DFT results

At the PBE+U level, K₄MnSi₂O₇ (No. 2) shows a magnetization M of 0.36 μB/atom.
At the SevenNet-0 (machine-learned potential) level, Pb₂ZrRuO₆ (No. 25) shows a lowest zone-centre optic mode frequency (negative when imaginary) of -103.6 cm-1.
At the rev-vdW-DF2 level, FeNiI4 (C2/m) shows an average distance from the I site to its 3 nearest neighbors of 2.764 angstrom.
At the r2SCAN level, antiperovskite Cr₃GaN (remark: without LO-TO splitting) shows an ω_max(Γ) of 695 cm-1.
At the PET-MAD-S 1.6 (machine-learned potential) level, WIr (No. 123) shows an atomic volume of 14.9 A^3/atom. As measured, WIr (Pmma) has a volume of 14.78 Å³/atom (diffraction).
According to vdW-DF-cx, Cu₂ZnTiS₄ (No. 121) (remark: doubtful) has a hole eff. mass (directional harmonic avg.) of 2.902 mₑ.
At the PET-MAD-S 1.6 (machine-learned potential) level, Zn₆S₅Se (No. 156) shows an atomic volume of 20.1 A^3/atom.
At the PBEsol level, BaSrTi₂O₆ (No. 25) (at 3 GPa) shows an atomic volume of 12.0 A^3/atom.